DFT results

Calculations on MgZnSe2 (#156) with DFT (PBEsol) yield a density of 4.234 g/cm³, a mean distance to the nearest neighbour of 2.476 Å, a lattice constant a of 4.087 Å, a lattice constant c of 6.713 Å and a mean distance from the Se site to its 4 nearest neighbours of 2.508 Å.

With DFT (PBEsol), we obtain for VNbCP (#160) a density of 6.324 g/cm³, a mean distance to the nearest neighbour of 2.196 Å, a lattice constant a of 3.145 Å, a lattice constant c of 17.18 Å and a mean distance from the P site to its 6 nearest neighbours of 2.537 Å.

Calculations on LaY3As4 (Pm-3m) with DFT (PBEsol) yield a density of 5.854 g/cm³, a mean distance to the nearest neighbour of 2.924 Å, a lattice constant a of 5.849 Å, a mean distance from Y to its 6 nearest neighbours of 2.924 Å and a mean distance from La to its 6 nearest neighbours of 2.924 Å.

With DFT (PBEsol), we obtain for Hf3GeO8 (#71) a density of 8.764 g/cm³, a mean distance to the nearest neighbour of 1.974 Å, a lattice constant a of 6.263 Å, a lattice constant b of 6.674 Å, a lattice constant c of 6.674 Å and a mean distance from Ge to its 6 nearest neighbours of 1.937 Å.

Calculations on rutile PtO2 with DFT (PBEsol) yield a density of 11.56 g/cm³, a mean distance to the nearest neighbour of 1.978 Å, a lattice constant a of 4.518 Å, a lattice constant c of 3.197 Å and a mean distance from the Pt site to its 6 nearest neighbours of 1.999 Å. In the lab, it shows a = 4.485, c = 3.13 Å (powder). In the lab, PtO2 (P-3m1) shows a density of 10.2 g/cm³.

With DFT (PBEsol), we obtain for HgTe (#216) a density of 7.873 g/cm³, a mean distance to the nearest neighbour of 2.822 Å, a lattice constant a of 6.518 Å and a mean distance from the Hg site to its 4 nearest neighbours of 2.822 Å. Measurements on it find a density of 8.079 g/cm³ (single crystal, 290 K) and a = 6.461 Å (zinc-blende).

Calculations on B1 TiC (under biaxial strain of -1.6% in the (001) plane) with DFT (PBEsol) yield a density of 5.152 g/cm³, a mean distance to the nearest neighbour of 2.112 Å, a shortest distance from C to its first shell of neighbours of 2.112 Å, a longest distance from C to its first shell of neighbours of 2.163 Å and a strain normal to the (001) plane of 0.758 %. Experiment gives unstrained TiC (Fm-3m) a density of 4.9 g/cm³ (fibre).

Calculations on AgAl3 (#65) with DFT (PBEsol) yield a density of 4.812 g/cm³, a mean distance to the nearest neighbour of 2.827 Å, a lattice constant a of 5.654 Å, a lattice constant b of 8.060 Å, a lattice constant c of 2.859 Å and a mean distance from the Ag site to its 12 nearest neighbours of 2.845 Å.

Calculations on AgIn (#164) with DFT (PBEsol) yield a density of 9.013 g/cm³, a mean distance to the nearest neighbour of 2.870 Å, a lattice constant a of 3.191 Å, a lattice constant c of 9.303 Å and a mean distance from the In site to its 12 nearest neighbours of 3.130 Å.

With DFT (PBEsol), we obtain for half-Heusler TiPdGe a density of 7.399 g/cm³, a mean distance to the nearest neighbour of 2.548 Å, a lattice constant a of 5.884 Å and a mean distance from the Pd site to its 8 nearest neighbours of 2.548 Å.

With DFT (PBEsol), we obtain for YAuGa (#194) a density of 9.761 g/cm³, a mean distance to the nearest neighbour of 2.760 Å, a lattice constant a of 4.472 Å, a lattice constant c of 6.984 Å and a mean distance from the Ga site to its 3 nearest neighbours of 2.582 Å.

Calculations on Rb3NbO8 (#121) with DFT (PBEsol) yield a density of 4.004 g/cm³, a mean distance to the nearest neighbour of 1.860 Å, a lattice constant a of 7.058 Å, a lattice constant c of 7.947 Å and a mean distance from the Nb site to its 8 nearest neighbours of 2.031 Å. Experimentally, Rb3NbO8 (I-42m) has a = 7.061, c = 8.063 Å (single crystal, single-crystal X-ray diffraction).